{"formula": "rhombohedral ordered RuGe0.25Si0.75", "sg": "#146", "xc": "GGA-PBEsol", "remark": "without LO-TO splitting", "highest optical phonon frequency at Γ [cm-1]": 435}
{"formula": "monoclinic ordered AlP0.2As0.6Sb0.2", "sg": "#8", "xc": "r²SCAN", "heat of formation [eV/atom]": -0.6}
{"formula": "orthorhombic CoRhFe2", "sg": "#63", "xc": "GGA-PBE", "theoretical E_g [eV]": 0.0}
{"formula": "rhombohedral SnLi8O6", "sg": "#148", "xc": "GGA-PBEsol", "average volume per atom [Å3/atom]": 9, "experimental value": "volume = 8.77 Å³/atom (diffraction)"}
{"formula": "Cd3ZnS3Se", "sg": "P3m1", "xc": "Stillinger-Weber (force field)", "average volume per atom [Å3/atom]": 24}
{"formula": "tetragonal Zr2SrPbO6", "sg": "#99", "xc": "GGA-PBE", "remark": "doubtful", "cell length c [Å]": 8.549}
{"formula": "CaTiAsBr", "sg": "Pmm2", "xc": "GGA-PBEsol", "density of states N(E) averaged over approximately E_F ± 0.2 eV [states/eV per atom]": 0.890, "Fermi velocity averaged over the Fermi surface [10⁵ m/s]": 2.609, "DOS spin polarization near E_F [%]": 72.27, "highest spin moment of any atom [μB]": 1.354}
{"formula": "cubic LaBa2AsO6", "sg": "#225", "xc": "HSE06", "theoretical E_g [eV]": 5.6}